Calculated properties

compound	space group	system	functional	remark	result	experiment
β-LiAlH4	-	+2% [001] uniaxial strain	DFT (PBEsol)	-	volume 8.5 Å³/atom	unstrained LiAlH4 (P21/c): volume = 11.47 Å³/atom (diffraction)
ordered Hf0.25Zr0.75N	Cmmm	-	DFT (PBE)	-	formation energy -1.76 eV/atom	-
TiTaW2	Pmmm	-	DFT (PBE)	-	calculated band gap 0.00 eV	-
ZrTi3Si8	Pmm2	-	PBE+SOC	-	density of states within about 0.4 eV of the Fermi level 0.271 states/eV per atom	-
AlSb	P4/mmm	-	optB88-vdW	doubtful: it includes the strain energy of another functional's geometry	formation energy 0.22 eV/atom	AlSb (zincblende, F-43m): formation enthalpy = -50.4 kJ/mol (298.15 K)
Li2CoCl4	Cmmm	-3% equibiaxial strain in (001)	DFT (PBEsol)	-	net magnetic moment 0.43 μB/atom	unstrained Li2CoCl4 (Cmmm): saturation moment per atom = 0.34 μB (powder, in a saturating field, 2.5 K, SQUID magnetisation at 70 kOe)
Al6S7	P21/m	-	DFT (LDA)	-	calculated band gap 0.00 eV	-
ordered Sc0.25Ga0.25Al0.5N	Pm	+2.25% [010] uniaxial strain	hybrid DFT (HSE06)	-	calculated smallest direct gap 4.362 eV	-